First-principles data

WC gives Ba₂InTaO₆ (barium indium tantalate) in #123 a calculated minimum vertical band gap of 1.862 eV.

DFT-PBEsol gives MoW₃O₁₂ in #38 (uniaxially strained by -1% along [100]) a strain energy Es of 0.979 meV/atom and a uniaxial stress σ (positive in tension) of -2.171 GPa.

DFT-PBE predicts that a 2D slab of Ti₃ZrTe₄P₂ (biaxially strained in plane by +3%) has a vacuum work function of 5.09 eV.

TPSS predicts that YbPbS2 in R-3m (remark: 4f levels left out) has a calculated minimum vertical band gap of 1.667 eV.

PET-MAD-S 1.6 (machine-learned potential) gives Al₃Sc₅N₈ in #187 (P-6m2 ordered phase, 25% dissimilar pairs) an E_rel (reference: P-6m2 ordering, 75% unlike pairs) of -37.15 meV/atom.

DFT-PBE gives Li2MgSb2O7 in I4/mmm (at 6 GPa) an effective mass of electrons of 0.39 m₀.

rev-vdW-DF2 predicts that Cu3GeO4 in Cm (at 3 GPa) has a N(E) within ~0.2 eV of EF of 0.536 states/eV per atom.

DFT-PBEsol gives TaVO5 in P21/m (+1.2% biaxial strain in the (001) plane) a calculated E_gap of 1.52 eV.

PW91 predicts that Zr₂SnSrO₆ in #25 (remark: doubtful) has an orientationally averaged effective hole mass (harmonic average) of 2.120 m₀.

DFT (r2SCAN) predicts that Si (elemental silicon) has a cell volume per atom of 20.1 Å3/atom. When it is measured, the volume is 20.02 Å³/atom (diffraction).

DFT (LDA) predicts that Zr2SSe3 in P3m1 (on the lattice of Sn2SSe3) has a calculated E_gap of 0.27 eV.

DFT-PBEsol predicts that SnSiO4 in Imm2 has a ΔHf of -2.01 eV/atom.